Calculated properties

* TiReS2Se2 in P-6m2: PBE+D3(BJ) total magnetic moment per atom 0.13 μB per atom
* TiCoGe in P-62m, (0001) in-plane biaxial strain of -0.75%: PBE total magnetic moment per atom 0.06 μB per atom
* ferrous sulfide in R-3m: PBEsol total magnetic moment per atom 0.00 μB per atom
* CoNiSbI in P3m1: rSCAN total magnetic moment per atom 0.57 μB per atom
* CoAg in R-3m: PBEsol total magnetic moment per atom 0.90 μB per atom
* MnBi2S4, 2D form: HSEsol total magnetic moment per atom 0.71 μB per atom
* TmHg in Pm-3m: RPBE total magnetic moment per atom 0.79 μB per atom
* Pb2TiTaO6 in P4/mmm, -0.5% axial strain in the [100] direction: LDA (remark: doubtful) total magnetic moment per atom 0.00 μB per atom
* Li5Ni3As4O16 in Pm: r²SCAN total magnetic moment per atom 0.18 μB per atom
* Fe5Ni in Cmmm: PBEsol total magnetic moment per atom 1.92 μB per atom
* BiVS4 in P2/m, (100) in-plane biaxial strain of +1%: PBE+D3(BJ) total magnetic moment per atom 0.03 μB per atom
* RbK3V2F12 in P-4m2: PBE+U total magnetic moment per atom 0.11 μB per atom
* RuZrCrN3 in I4mm, using the HfZrCrN3 cell parameters: AM05 total magnetic moment per atom 0.41 μB per atom
* SrFe2Si2O8 in P-3: r²SCAN total magnetic moment per atom 0.00 μB per atom
* V4FeS8 in F-43m: r²SCAN total magnetic moment per atom 0.77 μB per atom
* PtFe in R-3m: PBE total magnetic moment per atom 1.57 μB per atom; vs experimental value: PtFe (P4/mmm): net moment 1.7 μB/atom
* L10 NiFe, (100) in-plane biaxial strain of +1.5%: WC total magnetic moment per atom 1.57 μB per atom; vs experimental value: unstrained Fe0.5Ni0.5 (alloy, Fm-3m): saturation moment per atom 1.56 μB (single crystal, 300 K, disordered, volume magnetization)
* CrAuO2 in R-3m, pressure: 10 GPa: vdW-DF-cx total magnetic moment per atom 0.75 μB per atom
* Fe2Co3Ag3 in P4mm, +0.75% uniaxial strain along [001]: PBE total magnetic moment per atom 1.28 μB per atom
* Mn2NiCuSb2 in R3m, +1.6% axial strain in the [0001] direction: PBE total magnetic moment per atom 1.46 μB per atom
* GdPd2Ge in Pnma: PBE+U total magnetic moment per atom 1.80 μB per atom
* FeGeSi in Fmmm: TPSS total magnetic moment per atom 0.00 μB per atom
* Mn3Rh3Sn2 in P4mm: PBE total magnetic moment per atom 1.21 μB per atom
* Cu6FeGeS8 in F-43m, at 20 GPa: LDA total magnetic moment per atom 0.00 μB per atom